{"compound": "Ca4SeSF4", "space_group": "C2/m", "method": "hybrid DFT (HSE06)", "calculated smallest direct gap [eV]": 4.228}
{"compound": "AgIn3Sb2Te2", "space_group": "P-4m2", "method": "HISS+SOC", "calculated smallest direct gap [eV]": 0.537, "hole effective mass (harmonic mean over directions) [m0]": 0.095}
{"compound": "KBiSe2", "space_group": "R3m", "system": "at p = 1.5 GPa", "method": "DFT (LDA)", "calculated smallest direct gap [eV]": 1.288, "measured": "KBiSe2 (alloy, Fm-3m) at ambient pressure: band gap = 0.84 eV (diffuse reflectance)"}
{"compound": "Na3InP2", "space_group": "Ibam", "system": "-1% biaxial strain in the (001) plane", "method": "DSH", "calculated smallest direct gap [eV]": 1.837, "measured": "unstrained Na3InP2 (P21/c): band gap = 1.37 eV (powder, UV-Vis reflectance)"}